DFT results

ordered AgAlTe1.5Se0.5 in C2, No. 5 | HSEsol | static ε_r: 8.9
Sr2NbO4 in I4/mmm, (110) surface | DFT (PBEsol) | surface energy per unit area: 1.05 J/m2
chalcopyrite CdSiAs2 | an optimally tuned hybrid (PBE-based) | SR exact-exchange weight from optimal tuning: 25.2 % | Wannier spread Ω of the orbital used for tuning: 3.39 Å²
InS in P3m1, No. 156 | vdW-DF-cx | formation enthalpy: -0.41 eV/atom; vs observed: InS (Pnnm): formation enthalpy = -33.6 kcal/mol (298 K, combustion calorimetry)
Zn2GeSe4 in I-42m, No. 121 | r2SCAN+rVV10 | magnetic moment per atom: 0.00 Bohr magnetons per atom
orthorhombic CaBi2Ta2O9 | Boltzmann equation in the hybrid HSE06 | off-diagonal share of the lattice thermal conductivity at 300 K in an HSE06 BTE calculation: 38.86 % | κ_lat anisotropy (most conductive over least conductive direction) at T = 300 K in HSE06: 2.18 | κ_L along the lowest-κ_L direction (HSE06, 300 K): 0.92 W/(m K) | mean fractional phonon linewidth ⟨Γ/ω⟩ at T = 300 K from HSE06: 4.2 % | direction-averaged lattice thermal conductivity κ_lat at 300 K from the HSE06 phonon BTE: 1.61 W/(m K)
ordered Hg0.5Cd0.5O in C2/m, No. 12, temperature: 300 | hybrid DFT (HSE06) | lattice thermal conductivity (LTC) along the highest-LTC direction, HSE06-BTE, 300 K: 12.43 W/(m K) | average isotopically pure lattice thermal conductivity at 300 K (BTE, HSE06): 9.04 W/(m K) | HSE06-BTE ratio of four-phonon to total scattering for heat-conducting modes at T = 300 K: 9.5 % | phonon mean-free-path at a normalised accumulated thermal conductivity of 0.5 at 300 K (Peierls–Boltzmann equation, HSE06): 52.2 nm | BTE-calculated a-axis lattice thermal conductivity κ_L at T = 300 K at the HSE06 level: 7.22 W/(m K) | HSE06-BTE κ_l ∥ b at 300 K: 7.22 W/(m K)
RuSi4P4 in P1, No. 1 | DFT (r2SCAN) | ρ_calc: 3.70 g/cc | E_compound − E_competing phases: -76 meV/atom | atomisation energy per atom: 4.69 eV/atom
ordered Sc3.5In1.5N in I4/mmm, No. 139, temperature: 300 | hybrid DFT (HSE06) (remark: without scattering by electrons; metallic, and in good metals electrons carry most of the heat; the lattice part leaves out scattering by electrons, so may be too high) | lattice thermal conductivity (LTC) along the highest-LTC direction, HSE06-BTE, 300 K: 12.32 W/(m K) | average isotopically pure lattice thermal conductivity at 300 K (BTE, HSE06): 9.22 W/(m K) | BTE-calculated a-axis lattice thermal conductivity κ_L at T = 300 K at the HSE06 level: 12.32 W/(m K) | HSE06-BTE κ_l ∥ b at 300 K: 12.32 W/(m K) | HSE06 κ_ph(300 K) along the crystallographic c axis from the Peierls–Boltzmann equation: 2.97 W/(m K)
Nb2BN in Cmcm, No. 63 | linear response in r2SCAN | dimensionless e-ph coupling constant: 0.58
Cu2CdCl4 in P-42m, No. 111 | hybrid DFT (HSE06) | formation enthalpy: -0.89 eV/atom
CaGaO(BO3) in Ccc2 | DFT (r2SCAN) | volume: 13.4 A^3/atom; vs observed: volume = 13.38 Å³/atom (diffraction)
MnFeB2 in Amm2, No. 38 | DFT (r2SCAN) | magnetic moment per atom: 1.11 Bohr magnetons per atom; vs observed: MnFeB2 (alloy, Pnma): saturation moment per atom = 0.6816 μB (magnetometry)
Cd4BeTe5 in I-4, temperature: 900, bands: hse06, doping: 19 | Boltzmann transport at a constant relaxation time (r2SCAN's bands fitted to HSE06's, with spin-orbit coupling) | thermopower at 900 K for 10¹⁹ cm⁻³ hole doping within the constant scattering time approximation: 421 uV/K | hole inertial (conductivity) effective mass at 900 K for p = 10¹⁹ cm⁻³: 0.61 m_0 | Fermi surface complexity factor at a hole concentration of 10¹⁹ cm⁻³ and 900 K: 1.7 | maximum p-type power factor at 900 K (τ = 10 fs): 29.4 μW/(cm K²) | best-axis power factor S²σ at optimal hole doping at 900 K for a relaxation time of 10 fs: 29.8 μW/(cm K²) | thermoelectric power factor (PF) anisotropy ratio, best/worst axis, with hole doping optimised for the best axis (T = 900 K): 1.0
ScNi2 in Fd-3m | DFT (r2SCAN) | electron–phonon coupling constant times mean square phonon energy (r2SCAN, including any spin–orbit correction): 112 meV² | electron-phonon-coupling-weighted log-average phonon energy: 17.8 meV
MgZr5Ru6 in Immm, No. 71 | DFT (r2SCAN) | bulk elastic modulus: 185 GPa